Computed values

[r2SCAN] RbBiTi2O6 (space group R3m): electronic permittivity = 5.64, lowest optical vibration at Γ = 10 cm⁻¹, highest vibration at Γ, with the longitudinal shift = 836 cm⁻¹
[r2SCAN+rVV10] TiBF (space group Cmcm): share of sunlight that a flat surface absorbs = 54 %, plasmonic quality −ε1/ε2 at 633 nm = 0.00, reflectance at 633 nm = 48 %, contrast of the reflectance between polarisations at 633 nm = 27 points
[r2SCANh] LiNbO3-type ZnTiO3 (space group R3c): computed least direct gap = 4.30 eV, density = 5.26 g/cm³; vs expt.: ZnTiO3 (R-3): band gap 3.1 eV, density 5.12 g/cm³ (298 K)
[r2SCAN] La2SnSe4 (space group I212121): electronic permittivity = 10.27
[a calculation of effective masses (r2SCAN on HSE06's structure, without spin-orbit coupling)] GeO6TeZn (space group P312, No. 149): hole mass in the lightest direction = 1.61 mₑ, hole mass in the heaviest direction = 14.68 mₑ, holes' distance to the next band at their edge = 0.39 eV, electrons' least distance to the next band, among the states near their edge = 3.81 eV, holes' least distance to the next band, among the states near their edge = 0.10 eV
[HSE06] PbSeO3 (lead selenite) (space group P2_1/m, No. 11): computed least direct gap = 4.17 eV; vs expt.: band gap 3.17 eV
[r2SCAN] ClGaSe (space group P6_3mc, No. 186): mean electron mass = 0.21 m_e
[r2SCAN] HfSiSe (hafnium silicon selenide) (space group P4/nmm, No. 129): resistivity at 300 K of a square wire 8 nm wide in r2SCAN = 35.8 μΩ cm
[PBEsol] InPSn (space group P3m1, No. 156): rise of pressure for each kelvin at fixed volume and 300 K by PBEsol = 0.81 MPa/K
[r2SCAN] YZr2TaO8 (space group Fmm2): volume = 12 Å³/atom
[DD-r2SCANH with spin-orbit coupling] CdLiNaO2 (space group P3m1, No. 156): excess of the least direct gap over the band gap by DD-r2SCANH = 0.00 eV
[r2SCAN] CaH6IrRb (space group F-43m, No. 216): net moment = 0.0 μB/atom
[r2SCAN] Cl6Hg3S2Zr (space group P2_1/c, No. 14): mean electron mass = 1.32 m_e
[r2SCAN+rVV10, from the Fermi surface] CoIRuY2 (space group P6_3mc, No. 186): mean plasma frequency = 1.87 eV
[r2SCAN+rVV10, averaged at 300 K] ClGaTe (space group Pnnm, No. 58): mean hole mass = 0.47 mₑ
[r2SCAN] Nb4CoCu (space group P4/mcc): volume = 16 Å³/atom
[r2SCAN] InNaPb6 (space group Fm-3m, No. 225): net moment = 0.0 μB/atom
[r2SCAN+rVV10] CoSiTa4 (space group P4/mcc, No. 124): density = 14.32 g/cm³, cohesive energy = 7.61 eV/atom, states at Fermi level = 0.71 per eV per atom
[r2SCAN, for the best-conducting or the mean polarisation] CaIn2Ni (space group Cmcm, No. 63): energy of the lowest plasmon for the best-conducting or the mean polarisation = 11.94 eV
[HSE06] Ca2Ga2O2Se3 (space group P-3m1, No. 164): computed least direct gap = 0.64 eV
[PBEsol] PdSiSr (space group P2_13, No. 198): phonon-limited resistivity at 300 K = 31 μΩ cm
[r2SCAN with independent particles and HSE06's gap, where absorption reaches 1 per μm] HfN2O3Ti2 (space group Cmcm, No. 63) (remark: by direct transitions alone, 0.43 eV above the indirect gap): photon energy at which absorption reaches 1 per μm = 3.27 eV
[r2SCAN, averaged at 300 K] ilmenite magnesium metastannate: mean hole mass = 2.68 mₑ
[r2SCAN+rVV10] SnI2 (tin(II) iodide) (space group I4_1/amd, No. 141): volume = 41 Å³/atom
[r2SCAN] CTi2Zn (space group P6_3/mmc, No. 194): volume = 14 Å³/atom
[r2SCAN+rVV10] Cl2NbS2 (space group C2/m, No. 12): density-of-states mass of the electrons = 2.94 mₑ, electron mass in the lightest direction = 1.30 mₑ, electron mass in the heaviest direction = 3.09 mₑ, electrons' distance to the next band at their edge = 0.65 eV, density-of-states mass of the holes = 4.06 mₑ, hole mass in the lightest direction = 1.00 mₑ
[r2SCAN] AuBaH (space group Cmcm, No. 63): density = 7.87 g/cm³, cohesive energy = 3.27 eV/atom, states at Fermi level = 0.066 per eV per atom
[PBEsol with the coupling to phonons] Ac2Cu (space group I4/mmm, No. 139): Sommerfeld coefficient γ = 17.08 mJ/(mol K²)
[HSE06] RbYO2 (space group P63/mmc): energy of formation = -2.8 eV/atom
[HSE06] AsRhSe (space group P2_13, No. 198): computed band gap = 1.5 eV
[optB86b-vdW] HgF (mercurous fluoride) (space group I4/mmm, No. 139): volume = 19 Å³/atom; vs expt.: volume 18.25 Å³/atom (diffraction)
[r2SCAN] Be3CoNi (space group I4mm, No. 107): volume = 8 Å³/atom